Computed values

At the DFT-HSE06 level, Cd2CuI5 [Cmcm] shows a theoretical band gap of 2.3 eV. At the DFT-HSE06 level, MoW2Te2Se4 [Amm2] shows a theoretical band gap of 1.5 eV. According to DFT-HSE06, sodium stannate [C2/m] has a theoretical band gap of 4.5 eV. Measurements on Na2SnO3 (C2/c) find a band gap of 4.2 eV (powder, diffuse reflectance at room temperature). At the DFT-HSE06 level, gold(I) sulfide [Pbcm] shows a theoretical band gap of 2.2 eV. At the r²SCAN+rVV10 level, SnNb2Sb3 [Fmm2] shows a theoretical band gap of 0.0 eV. At the DFT-r2SCAN level, InPmSe2 [R-3m] (remark: 4f levels left out) shows a theoretical band gap of 0.9 eV. According to r²SCAN+rVV10, YLuC2Br2 [Cm] has a theoretical band gap of 0.0 eV. According to r²SCAN+rVV10, Na2(BF4)F [I41/amd] has a theoretical band gap of 7.2 eV. At the DD-RSH-CAM with spin-orbit coupling level, lead scandium antimonate [R3] shows a theoretical band gap of 4.5 eV. According to DFT-HSE06, YOBr2 [C2/m] has a theoretical band gap of 3.3 eV. At the DFT-r2SCAN level, hydrogen fluoride [Cmc21] shows a theoretical band gap of 8.9 eV. At the DFT-r2SCAN level, CuMgGe3As5 [P1] shows a theoretical band gap of 0.2 eV.